Mg4ZnTe5 in R3m was studied in PBEsol, where its atomic volume equals 32 A^3/atom.
Within EAM (force field), TiNi4 in I4/m is found to have an atomic volume of 12 A^3/atom.
In the lab, FePt3 (Pm-3m) shows a volume of 14.42 Å³/atom (diffraction). L12 FePt₃ was studied in HSE12 (remark: not the ground state), where its atomic volume equals 15 A^3/atom.
Within LDA, Li₂NaTaS₄ in P4̄2m, No. 111 ((001) plane strained biaxially by +4.5%) is found to have an atomic volume of 32 A^3/atom.